First-principles data

[vdW-DF-cx] Sr2RuTiO6 (P4/mmm), at 8 GPa (remark: doubtful): spin polarisation of the electronic states near the Fermi level = 14.46 %, max. atomic spin moment m_s = 0.244 μ_B
[GW (G0W0@PBE)] LiBeAs (#129), +2% uniaxial strain along [100]: theoretical E_gap = 1.5 eV
[LDA] GaAl2Sb3 (P3m1): G_H = 33.00 GPa, Hill-averaged Young's modulus = 82.86 GPa, C11 = 106.0 GPa, C12 = 34.75 GPa, C13 = 28.60 GPa
[r²SCAN+rVV10] ordered In0.5Ga0.5As0.75Sb0.25 (#156): cell volume per atom = 27 Å³/atom
[GLLB-SC] MoS2, nanosheet (remark: doubtful): directionally averaged hole effective mass (harmonic mean) = 2.440 m0
[LDA] MgY2S4 (#187): E_f = -1.8 eV atom⁻¹
[SCAN] sphalerite ZnSe: G_H = 30.26 GPa, Hill-averaged Young's modulus = 78.99 GPa, C11 = 96.59 GPa, C12 = 53.20 GPa, C44 = 37.81 GPa [experiment: shear modulus 29.1 GPa, Young's modulus 67 GPa (zincblende), C11 85.9 GPa (zinc blende), C12 48.8 GPa (298 K), C44 44.1 GPa (298 K)]
[PBE] MnCo3 (#10): total magnetic moment per atom = 2.1 μB per atom [experiment: Co0.75Mn0.25 (alloy, Fm-3m): saturation moment per atom 0.5 μB (magnetisation)]
[PBE+U] KBaCrO3 (#64): theoretical E_g sampled on the k-grid (possibly larger than the full-zone gap, set to 0 when less than 0.1 eV) = 0.90 eV
[PET-MAD-S 1.6 (machine-learned potential)] NbZrC2 (#123): cell volume per atom = 12 Å³/atom
[GW (G0W0@PBEsol)] SnHfO4 (Cmmm): theoretical E_gap = 3.7 eV
[PBE] Co (#225): bulk modulus K = 217 GPa [experiment: bulk modulus 182 GPa (300 K)]
[PBEsol] BiSbTe3, nanosheet: valence band maximum below the vacuum level = 5.1 eV
[PET-MAD-S 1.6 (machine-learned potential)] ScZn2Te3H (#187): cell volume per atom = 21 Å³/atom
[PBE] sinoite (Si2N2O) (remark: doubtful: it includes the strain energy of another functional's geometry): E_f = -1.7 eV atom⁻¹ [experiment: formation enthalpy -888 kJ/mol (powder, 298.15 K, Knudsen-cell mass spectrometry)]
[rVV10] SnBiSbTe4 (#160) (remark: without LO-TO splitting): highest-frequency Γ mode without LO–TO splitting = 148 cm⁻¹